Computed values

## In3GaTe4 in I422
MACE-MPA-0 (machine-learned potential) results
volume: 32.5 Å³ per atom

## orthorhombic rubidium palladium selenide Rb<sub>2</sub>Pd<sub>3</sub>Se<sub>4</sub> in Fddd, biaxially strained by +0.75% in the (001) plane
MACE-MPA-0+D3(BJ) (machine-learned potential) results
volume: 26.2 Å³ per atom

## NbSiC2 in P63mc, at 5 GPa
r²SCAN results
volume: 12.0 Å³ per atom

## tetragonal zirconium monosulfide in P4/nmm, biaxially strained by -1% in the (100) plane
GGA-PBEsol results
volume: 17.1 Å³ per atom
measured: unstrained ZrS (P4/nmm): volume 19.88 Å³/atom (diffraction)